Calculated properties

Q: What does GGA-PBEsol give for BiLiO3 (R-3c) (in the LiNbO3 lattice)?
A: The mean distance to the nearest neighbour is 1.825 Å and the mean distance from the Bi site to its 6 nearest neighbours is 2.048 Å.

Task: estimate the MACE-MPA-0 (machine-learned potential) result for HfPbBa2O6 (P4/mmm).
Answer: shear modulus (Hill average) 73.10 GPa, Young's modulus (Hill average) 185.1 GPa, elastic constant C11 228.7 GPa, elastic constant C12 89.54 GPa, elastic constant C13 75.45 GPa and elastic constant C33 249.3 GPa

Task: estimate the GGA-PBE result for GaAlN2 (P3m1).
Answer: theoretical smallest direct gap 2.837 eV

Q: What does PBE+rVV10L give for Al2B4N3P3 (P3m1) (remark: doubtful: it includes the strain energy of another functional's geometry)?
A: The formation energy is 0.03 eV/atom.

Task: estimate the SCAN result for Ru3NbO8 (Cmmm) (remark: doubtful: it includes the strain energy of another functional's geometry).
Answer: formation energy -1.62 eV/atom

Task: estimate the r²SCAN result for ZrHfO4 (Cmmm).
Answer: volume 12.6 Å³/atom

Q: What does MACE-MPA-0 (machine-learned potential) give for Ca2BiNbO6 (P4/mmm)?
A: The formation energy is -2.24 eV/atom.

Q: What does EAM (force field) give for Mo2W (P-3m1) (uniaxial [0001] strain of +2.4%) (remark: without LO-TO splitting)?
A: The highest zone-center phonon frequency is 255 cm-1.

Q: What does SevenNet-l3i5+D3(BJ) (machine-learned potential) give for AlGa6N3As4 (R3m) ((0001)-plane biaxial strain: +2%)?
A: The energy relative to the unstrained cell is 6.049 meV/atom and the mean in-plane stress, positive in tension is 2.733 GPa.

Q: What does LDA give for Ni2Co3Si10 (C2/m)?
A: The density of states within about 0.4 eV of the Fermi level is 0.206 states/eV per atom.

Task: estimate the CHGNet 0.3.0 (machine-learned potential) result for Sn2SSe (Pmm2) ((001)-plane biaxial strain: +2%).
Answer: volume 26.7 Å³/atom

Task: estimate the PBE+D3(BJ) result for LaVSe4 (P2/m).
Answer: net magnetic moment 0.26 μB/atom

Measurements on unstrained MnNi3 (Pm-3m) find an ordered moment of 3.18 μB (powder, for Mn, ordered, W = 0.905, neutron diffraction).
Task: estimate the GGA-PBE result for L12 MnNi3 (Pm-3m) ((111)-plane biaxial strain: -0.5%).
Answer: density of states within about 0.2 eV of the Fermi level 1.053 states/eV per atom, spin polarisation near the Fermi level 11.12 % and largest spin moment on one atom 3.013 μB

Task: estimate the SevenNet-0 (machine-learned potential) result for corundum V2O3 ((0001)-plane biaxial strain: +0.75%) (remark: doubtful: it relaxed to a cell whose proportions differ from the given one's by over 8%).
Answer: energy relative to the unstrained cell 0.813 meV/atom and mean in-plane stress, positive in tension 1.618 GPa

In the lab, unstrained GaP (F-43m) shows a volume of 20.24 Å³/atom (diffraction).
Task: estimate the PBE+D3 result for wurtzite GaP (P63mc) (+1.5% biaxial strain in the (0001) plane).
Answer: volume 21.4 Å³/atom

Task: estimate the MACE-MPA-0 (machine-learned potential) result for TiMnCu2S4 (I-42m) (remark: not the ground state).
Answer: formation energy -0.72 eV/atom

Q: What does GGA-PBE give for GaIn2N3 (Cm) (+2.4% strain along the [001] axis, no transverse cell relaxation)?
A: The mean distance to the nearest neighbour is 2.073 Å, the shortest distance from Ga to its first shell of neighbours is 1.981 Å and the longest distance from Ga to its first shell of neighbours is 2.059 Å.

Q: What does revPBE give for Ga2PAs (Pm) (remark: doubtful: it includes the strain energy of another functional's geometry)?
A: The formation energy is -0.36 eV/atom.

Q: What does GGA-PBEsol give for GaYN2 (P-4m2)?
A: The hole mass (harmonic mean over directions) is 1.454 m_e.

Q: What does GGA-PBEsol give for Ge2Sn2S3Se (Cm)?
A: The density is 5.250 g/cm³, the mean distance to the nearest neighbour is 2.681 Å, the lattice constant a is 13.35 Å, the lattice constant b is 3.939 Å, the lattice constant c is 6.809 Å and the β of the conventional cell is 99.59 °.

Task: estimate the MACE-MPA-0 (machine-learned potential) result for Ca2SbPO6 (Fm-3m) (pressure: 4 GPa).
Answer: lowest optical phonon at the zone centre (negative if imaginary) -220.6 cm⁻¹

Task: estimate the GGA-PBEsol result for NiPtCo2Si4 (Pm) (uniaxial [010] strain of +2.4%).
Answer: density of states within about 0.2 eV of the Fermi level 0.207 states/eV per atom, energy relative to the unstrained cell 2.639 meV/atom and uniaxial stress, positive in tension 3.447 GPa

Measurements on unstrained InN (P63mc) find a volume of 15.39 Å³/atom (diffraction).
Task: estimate the SevenNet-l3i5+D3(BJ) (machine-learned potential) result for wurtzite InN (P63mc) (+1% biaxial strain in the (11-20) plane).
Answer: volume 16.0 Å³/atom

Task: estimate the PET-OMAD-S (machine-learned potential) result for Zr3HfO8 (P-4m2) ((001)-plane biaxial strain: -4.5%).
Answer: energy relative to the unstrained cell 83.36 meV/atom and mean in-plane stress, positive in tension -28.59 GPa

Task: estimate the GGA-PBE result for Hf3Si3N8 (R3).
Answer: volume 11.9 Å³/atom

Task: estimate the PET-OMAD-S (machine-learned potential) result for In4C2Sn (R3m) (remark: doubtful: it includes the strain energy of another functional's geometry).
Answer: formation energy 0.75 eV/atom

Q: What does r²SCAN give for SnSSe (Cc) (+1.6% uniaxial strain along [010], other dimensions held)?
A: The mean electron effective mass is 0.34 m_e.

Q: What does GGA-PBE give for GeScSbSe4 (I-4m2)?
A: The formation energy is -0.67 eV/atom.

In experiments on unstrained GaInO3 (β-Ga2O3 type, C2/m), the band gap is 3.3 eV (approximate).
Q: What does HSE06@PBE give for hexagonal GaInO3 (P63/mmc) ((0001)-plane biaxial strain: -1%)?
A: The theoretical smallest direct gap is 3.467 eV.

Q: What does r²SCAN give for Sb8Se3Te (P3m1)?
A: The volume is 29.8 Å³/atom.

Task: estimate the PET-OMat-S (machine-learned potential) result for KNaNiF4 (Fmm2) (at 7.5 GPa).
Answer: volume 13.0 Å³/atom

Q: What does r²SCAN give for L11 CuNi (R-3m) (remark: doubtful)?
A: The density of states within about 0.2 eV of the Fermi level is 0.808 states/eV per atom and the spin polarisation near the Fermi level is -54.97 %.